Simulation summary

Al1 As1 In2 Sb2 (I4̄m2) by PET-OMAD-S (machine-learned potential) (remark: without LO-TO splitting) → highest phonon wavenumber at q = 0 (without LO–TO splitting) 315 1/cm
alpha-GeTe (R3m), under 3 GPa by DFT (PBEsol) (remark: doubtful: the gap is so narrow that the bands may be crossed or inverted) → calculated minimum direct energy gap 0.184 eV
As3 Ga2 In1 (I4̄m2) by PBE+D3(BJ) → formation energy per atom -0.2 eV per atom
WC-type ZrTe by DFT (r2SCAN) → V/N 24 A^3/atom [experimental value: volume = 23.68 Å³/atom (diffraction)]
Al1 N1, uniaxially strained by +1.5% along [11̄00] by DFT (PBEsol) → V/N 11 A^3/atom [experimental value: unstrained Al1 N1 (P63mc): volume = 10.43 Å³/atom (diffraction)]
cubic Laves phase Au₂Bi by DFT (r2SCAN) → theoretical density 15.47 g cm⁻³, mean nearest-neighbour distance 3.003 Å, a 8.030 Å, average bond length from Bi to its 16 closest atoms 3.366 Å [experimental value: density = 15.7 g/cm³ (maldonite, calculated from X-ray cell), a = 7.958 Å (maldonite)]
Mg1 O1, +4.5% shear deformation between [110] and [001] by DFT-LDA → calculated minimum direct energy gap 4.432 eV [experimental value: unstrained Mg1 O1 (Fm-3m): band gap = 7.8 eV]
AlBP2 (R3m), +1.6% uniaxial strain along [0001] by optB88-vdW → elastic strain energy 3.150 meV/atom, uniaxial normal stress (compression negative) 3.765 GPa
TiInN2 (P4/mmm), 1 + 1 superlattice by DFT (PBEsol) → density of states within about 0.4 eV of the Fermi energy 0.421 states/eV per atom, VRH shear modulus G 106.3 GPa, polycrystalline Young's modulus (Hill) 273.9 GPa, direction-averaged Drude plasma frequency 4.782 eV, free-carrier plasma energy in the ab plane 5.200 eV, c-axis unscreened plasma energy 3.811 eV
Cu3Au-type PtCu₃ by PET-OMat-S (machine-learned potential) → lowest q = 0 optical phonon frequency ν_opt (minus sign if imaginary) 139.3 1/cm
N2 Si1 Zn1 (R3m), (0001) in-plane biaxial strain of +0.75% by HSE06@PBE → calculated minimum direct energy gap 2.102 eV
Al2 Ga1 In1 N4 (P4̄2m) by vdW-DF-cx → V/N 12 A^3/atom
matlockite-type BaFI by DFT (PBE) → calculated band-gap energy 4.0 eV
Mg1 Ni1 P1 (F4̄3m) by DFT-LDA (remark: without LO-TO splitting) → highest phonon wavenumber at q = 0 (without LO–TO splitting) 332 1/cm
T2-MgAl₂C₂ (P3̄m1), uniaxially strained by -1% along [112̄0] by DFT (PBEsol) → a 3.376 Å, c-axis lattice parameter 5.780 Å, theoretical density 2.998 g cm⁻³, mean nearest-neighbour distance 2.091 Å, shortest Mg–neighbor distance in the first coordination shell 2.472 Å, d_max from Mg to its first coordination shell 2.806 Å [experimental value: unstrained MgAl2C2 (P-3m1): a = 3.368 Å]
Ti3HfCN3 (P4mm) by DFT (PBEsol) → lowest q = 0 optical phonon frequency ν_opt (minus sign if imaginary) 137.3 1/cm
diamond (C) by revPBE → me* 0.40 m_0 [experimental value: electron mass = 0.386 m_e (diamond, single crystal, conductivity, time-resolved cyclotron resonance)]
In1 P1 by DFT-LDA → hole effective mass mh* harmonically averaged over directions 0.114 m_0, VRH shear modulus G 33.91 GPa, polycrystalline Young's modulus (Hill) 87.77 GPa, C11 100.1 GPa, C12 56.50 GPa [experimental value: hole mass = 0.6 m_e (298 K, density-of-states), shear modulus = 33 GPa, Young's modulus = 89 GPa, C11 = 102.2 GPa (single crystal, 298 K), C12 = 57.6 GPa (cubic ZnS structure)]
zinc-blende BP (F-43m), at 4 GPa by PBE+D4 → V/N 11 A^3/atom [experimental value: BP (F-43m) at ambient pressure: volume = 11.77 Å³/atom (diffraction)]
Ga1 Ti1 Y1 (P4/nmm) by PET-OMat-S (machine-learned potential) → C44 35.79 GPa, VRH Poisson's ratio 0.296, polycrystalline P-wave velocity 4.649 km s⁻¹, transverse sound velocity vt of the polycrystalline aggregate 2.502 km s⁻¹, Debye characteristic temperature from elastic data 297.9 K
Au1 Cu1 Ge2 (P3̄m1) by DFT (PBEsol) → theoretical density 9.918 g cm⁻³, mean nearest-neighbour distance 2.528 Å, a 3.897 Å, c-axis lattice parameter 5.164 Å, mean bond length between the Ge site and its 6 nearest neighbours 2.599 Å
Ag1 Sr1 (P4/mmm) by DFT (PBEsol) → K0 33 GPa
Ca1 Ni2 P2 (I4/mmm), at the lattice parameters of YNi₂P₂ by DFT (PBEsol) → density of states within about 0.2 eV of the Fermi energy 0.431 states/eV per atom, direction-averaged Drude plasma frequency 4.696 eV, free-carrier plasma energy in the ab plane 4.267 eV, c-axis unscreened plasma energy 5.453 eV, product of resistivity and electron mean free path, averaged over directions 11.98 10⁻¹⁶ Ω m², product of resistivity and electron mean free path in the ab plane 13.79 10⁻¹⁶ Ω m²
fcc NbH₂, +2.4% axial strain along [001] at fixed cross-section by DFT (PBE) → density of states within about 0.2 eV of the Fermi energy 0.339 states/eV per atom, mean Fermi velocity ⟨vF⟩ 5.334 10⁵ m/s
Ga2 Li1 Pd1 (Fm3̄m) by PET-OMAD-S (machine-learned potential) (remark: without LO-TO splitting) → highest phonon wavenumber at q = 0 (without LO–TO splitting) 351 1/cm
YAlN2 (P3m1), +1.5% biaxial strain in the (0001) plane by DFT (r2SCAN) → me* 0.25 m_0
TiSiC2 (R3m) by r²SCAN0 → calculated band-gap energy 3.0 eV
B1 NaBr by PET-OMAD-S (machine-learned potential) → K0 21 GPa [experimental value: bulk modulus = 19.9 GPa (NaCl structure, 298 K, adiabatic)]
C2 Mo1 V1 (P3̄m1) by rSCAN → density of states within about 0.2 eV of the Fermi energy 0.759 states/eV per atom, mean Fermi velocity ⟨vF⟩ 3.019 10⁵ m/s
CaPbS2 (P4/mmm) by DFT (PBEsol) → VRH shear modulus G 34.14 GPa, polycrystalline Young's modulus (Hill) 86.28 GPa, maximum zone-centre vibrational frequency of the computational cell 199.8 1/cm, VRH Poisson's ratio 0.264, polycrystalline P-wave velocity 4.464 km s⁻¹, transverse sound velocity vt of the polycrystalline aggregate 2.529 km s⁻¹
Au1 Ga2 (Fm3̄m), (001) in-plane biaxial strain of +1.5% by DFT (PBEsol) → V/N 19 A^3/atom [experimental value: unstrained Au1 Ga2 (Fm-3m): volume = 18.57 Å³/atom (diffraction)]
L12 NbRh₃ by PBE+SOC → calculated band-gap energy 0.0 eV